Simulation summary

Calculations on La₂PdPt₃Ga₃Al₃ (P3m1, #156) with GGA-PBEsol yield a volume of 18.1 Å³/atom. With MACE-MPA-0 (machine-learned potential), we obtain for W2TeMoO12 (Pmmm) a volume of 14.3 Å³/atom. Calculations on AlBN₂ (P3m1, #156) with PET-MAD-S 1.6+D3(BJ) (machine-learned potential) yield a volume of 8.1 Å³/atom. With MACE-MPA-0 (machine-learned potential), we obtain for Ge₂STe (Cm, #8) a volume of 24.8 Å³/atom. Calculations on CsRbTl₂Bi₄O₈ (C2, #5) with DFT-LDA (remark: doubtful: it relaxed to a cell whose proportions differ from the given one's by over 8%) yield a volume of 20.7 Å³/atom. In the lab, Cu (Fm-3m) shows a volume of 11.58 Å³/atom (diffraction). With GGA-PBE, we obtain for hcp copper a volume of 11.9 Å³/atom. With r²SCAN, we obtain for BaSrTiSnO₆ (I4̄, #82) a volume of 13.0 Å³/atom. With r²SCAN, we obtain for TiTaSi4 (F222) a volume of 14.2 Å³/atom. Calculations on PdNiSi₂ (Pmn2₁, #31) with MACE-MPA-0 (machine-learned potential) yield a volume of 13.5 Å³/atom. Calculations on NaLiTaNbO₆ (R3, #146) with GGA-PBE yield a volume of 11.7 Å³/atom. Calculations on SnSiGe₂O₈ (P2/m, #10) with GGA-PBE yield a volume of 10.0 Å³/atom. In the lab, BaSnO3 (Pm-3m) shows a volume of 13.87 Å³/atom (diffraction). With GGA-PBE, we obtain for perovskite barium tin oxide a volume of 14.9 Å³/atom.